Ti3AlC2 [P63/mmc]; optB88-vdW; E_form -0.85 eV atom⁻¹
A15 Cr3Si; PBE; local spin moment on Cr 0.00 μ_B
tetragonal BiOCl; r2SCAN+D3; average volume per atom 18.6 Å³/atom [experimental value: volume = 18.59 Å³/atom (diffraction)]
B2 TiOs; OFR2; average volume per atom 14.4 Å³/atom [experimental value: volume = 14.47 Å³/atom (diffraction)]